{"compound": "half-Heusler ZrIrAs", "method": "DFT (r2SCAN)", "mean atomic volume [Å^3/atom]": 19.1}
{"compound": "ordered Ta0.5Nb0.5Al3", "space_group": "P4/mmm", "method": "DFT (r2SCAN)", "mean atomic volume [Å^3/atom]": 15.7}
{"compound": "PmAg2Cd", "space_group": "Fm-3m", "method": "DFT (r2SCAN)", "mean atomic volume [Å^3/atom]": 21.9}
{"compound": "orthorhombic ErFeO3", "method": "DFT (r2SCAN)", "mean atomic volume [Å^3/atom]": 11.0, "observed": "volume 11.15 Å³/atom (diffraction)"}